Calculated properties

ordered Cs0.25Rb0.5Li0.25F [No. 44] was studied in r²SCAN, where its static dielectric constant ε_0 equals 7.2.
Within LDA (VWN), Ta3NbRh4In2 [Amm2] is found to have a calculated VBM–CBM gap of 0.00 eV.
Within GGA-PBEsol, magnesium mercury zinc telluride (MgHgZnTe3) [No. 8] (remark: doubtful) is found to have an orientationally averaged electronic relative permittivity ε_r,∞ of 9.149, a lattice thermal conductivity at 300 K, averaged over x, y and z of 2.137 W/m-K, a lattice thermal conductivity (κ_xx + κ_yy + κ_zz)/3 at 300 K with one isotope per element of 2.156 W/m-K and a n_∞ (orientational average) of 3.025.
Within BEEF-vdW, Zn2GeSiBiSb3 [No. 1] is found to have an average volume per atom of 30.4 Å³ per atom.
Within PBEsol+DMFT, TiO2(B) [No. 12] is found to have a calculated VBM–CBM gap of 4.23 eV. Experiment gives TiO2 (C2/m) a band gap of 3.0 eV (TiO2 (B), n-type).
zinc-blende MgSe [No. 216] (+1.5% biaxial strain in the (001) plane) was studied in GGA-PBEsol (remark: without LO-TO splitting), where its highest-frequency Γ mode without LO–TO splitting equals 269 cm-1.
SrCu2 intermetallic [No. 227] was studied in SevenNet-l3i5 (machine-learned potential), where its longitudinal wave speed c_L in a polycrystal equals 3.809 km/s, its polycrystalline shear wave velocity equals 1.968 km/s and its Debye temperature (elastic) equals 243.7 K.
BaPtTlSn2 intermetallic [No. 44] was studied in r²SCAN, where its lowest optical phonon frequency at Γ (imaginary shown as negative) equals 44.75 cm-1.
β-MoGe2 [No. 139] was studied in MS-B86bl, where its average volume per atom equals 15.0 Å³ per atom. When MoGe2 (Pnma) is measured, the volume is 15.65 Å³/atom (diffraction).
Within GGA-PBEsol, Pd3RhCo6 intermetallic [No. 38] is found to have an E_f of 0.07 eV/atom.
Within GGA-PBEsol, ordered CdSe0.2Te0.8 [No. 160] (remark: without LO-TO splitting) is found to have a highest-frequency Γ mode without LO–TO splitting of 182 cm-1.
TiSn2Se6 [P-31m] was studied in rVV10, where its E_f equals -0.50 eV/atom.
ordered Mg0.5Zn0.5O [No. 115] (-2% uniaxial strain along [001]) was studied in rigid-ion Morse (force field), where its energy relative to the unstrained structure equals 0.500 meV/atom and its longitudinal stress in uniaxial tension (+) or compression (−) equals -0.628 GPa.
strontium magnesium copper silicide (SrMgCu2Si2) [No. 164] was studied in r2SCAN+SOC, where its E_f equals -0.31 eV/atom.
Within r²SCAN, Co4FeRu3 [Im-3m] is found to have a lowest optical phonon frequency at Γ (imaginary shown as negative) of 132.1 cm-1.
Within r²SCAN, ordered Sc0.5In0.25Al0.25N [No. 6] (+2% uniaxial strain along [010]) is found to have an average volume per atom of 13.5 Å³ per atom.